At the GGA-PBEsol level, zinc thiogallate (ZnGa$_{2}$S$_{4}$) (space group No. 121) shows a lowest optical phonon at the zone centre (negative if imaginary) of 101.5 cm⁻¹, a mean electronic relative permittivity of 6.294 and a long-wavelength refractive index (mean over directions) of 2.509.
At the GGA-PBEsol level, NbVNi$_{6}$ (space group No. 12) (+1% uniaxial deformation along [001]) shows a longest distance from Nb to its first shell of neighbours of 2.578 Å and a mean transverse strain of -0.373 %.
At the PBE+D4 level, Al$_{3}$BN$_{4}$ (space group No. 215) shows a bulk modulus of 224 GPa.
At the DFT-LDA level, CdHgBr$_{4}$ (space group No. 115) ((001) plane strained biaxially by +1.5%, remaining dimensions unchanged) shows a calculated band gap of 1.52 eV.
At the r²SCAN level, SnSiGe2 (space group P3m1) (+1.2% uniaxial strain along [11-20]) (remark: without LO-TO splitting) shows a highest zone-center phonon of 383 cm⁻¹.
According to SevenNet-l3i5 (machine-learned potential), ZrAl3-type MgPd$_{3}$ has a formation energy of -0.48 eV per atom.
According to MACE-MPA-0 (machine-learned potential), Li2TaNbO6 (space group R-3) (+0.8% uniaxial strain along [1-100]) has an energy relative to the unstrained cell of 0.483 meV/atom and a uniaxial stress, positive in tension of 1.742 GPa.
According to GGA-PBE, Cd$_{3}$Pr (space group No. 166) (-1% (0001) biaxial strain) (remark: doubtful) has a density of states within about 0.4 eV of the Fermi level of 1.351 states/eV per atom.
According to HSE06@PBE, Ge$_{3}$SiO$_{8}$ (space group No. 10) (+0.8% (010) biaxial strain) has a calculated band gap of 3.89 eV.
According to PET-MAD-S 1.6 (machine-learned potential), Mg$_{2}$Zn$_{3}$S$_{4}$Se (space group No. 160) (remark: without LO-TO splitting) has a highest zone-center phonon of 401 cm⁻¹.
At the GGA-PBEsol level, ZrTa$_{2}$Si$_{3}$ (space group No. 164) shows a density of states within about 0.2 eV of the Fermi level of 0.556 states/eV per atom.
According to GW (G₀W₀@PBE), Li2SrSnS4 (space group I-42m) (-1.2% uniaxial strain along [100]) has a calculated smallest direct gap of 3.945 eV. As measured, unstrained Li2SrSnS4 (tetragonal, I-42m) has a band gap of 3.1 eV.
According to GGA-PBEsol, FeCo3Ni (space group Cm) has a formation energy of 0.02 eV per atom.
At the GGA-PBEsol level, TiZr$_{2}$TaSe$_{8}$ (space group No. 12) (remark: doubtful: the average over energy may be far from the value at the Fermi level itself, and can even change the other way) shows a density of states within about 0.4 eV of the Fermi level of 0.358 states/eV per atom.
At the MACE-MPA-0+D3(BJ) (machine-learned potential) level, SnSi3O8 (space group P3m1) (remark: without LO-TO splitting) shows a highest zone-center phonon of 1205 cm⁻¹.
According to DFT-LDA, titanium (Ti) (space group No. 139) (remark: doubtful: it includes the strain energy of another functional's geometry) has an energy relative to the P6/mmm structure of 98.01 meV/atom.
At the RPBE level, ScMn$_{6}$Sn$_{6}$ (space group No. 191) shows a density of states within about 0.4 eV of the Fermi level of 0.575 states/eV per atom, a spin polarisation near the Fermi level of -16.46 % and a largest spin moment on one atom of 2.372 μB. When ScMn6Sn6 (P6/mmm) is measured, the ordered moment is 2.15 μB (for Mn, roughly, at 2 K, by neutron diffraction).
According to SevenNet-l3i5 (machine-learned potential), Cs$_{2}$AgYI$_{6}$ (space group No. 225) has a longitudinal speed of sound in a polycrystal of 2.370 km/s, a transverse speed of sound in a polycrystal of 1.124 km/s and an elastic Debye temperature of 105.7 K.
At the r²SCAN level, WMo$_{3}$ (space group No. 12) shows a lattice constant a of 9.487 Å, a lattice constant b of 4.463 Å, a lattice constant c of 6.320 Å, a density of 12.42 g/cm³, a mean distance to the nearest neighbour of 2.733 Å and a β of the conventional cell of 109.5 °.
At the MACE-MPA-0 (machine-learned potential) level, ZnAu$_{2}$PbSn$_{2}$ (space group No. 160) shows a shear modulus (Hill average) of 9.29 GPa, a Young's modulus (Hill average) of 26.25 GPa, an elastic constant C11 of 70.31 GPa, an elastic constant C12 of 48.34 GPa, an elastic constant C13 of 44.01 GPa and an elastic constant C33 of 51.43 GPa.
According to PET-OMat-S (machine-learned potential), In$_{2}$PSb (space group No. 115) has an elastic constant C44 of 30.30 GPa, a Poisson's ratio (Hill average) of 0.279, a Vickers hardness (empirical estimate) of 3.568 GPa, a longitudinal speed of sound in a polycrystal of 3.897 km/s, a transverse speed of sound in a polycrystal of 2.158 km/s and an elastic Debye temperature of 227.2 K.
According to GGA-PBEsol, zinc-blende SiGe (space group F-43m) has a shear modulus (Hill average) of 56.32 GPa, a Young's modulus (Hill average) of 137.4 GPa, an energy relative to the I-4m2 structure of 9.70 meV/atom, a Poisson's ratio (Hill average) of 0.220 and a Vickers hardness (empirical estimate) of 8.504 GPa.
According to GGA-PBEsol, HfZr3Si8 (space group Amm2) (on the lattice of HfTi3Si8) has a density of states within about 0.4 eV of the Fermi level of 0.216 states/eV per atom.
At the GGA-PBE level, TiMn$_{2}$ Laves phase (-1% (0001) biaxial strain) shows a strain normal to the (0001) plane of 0.966 %.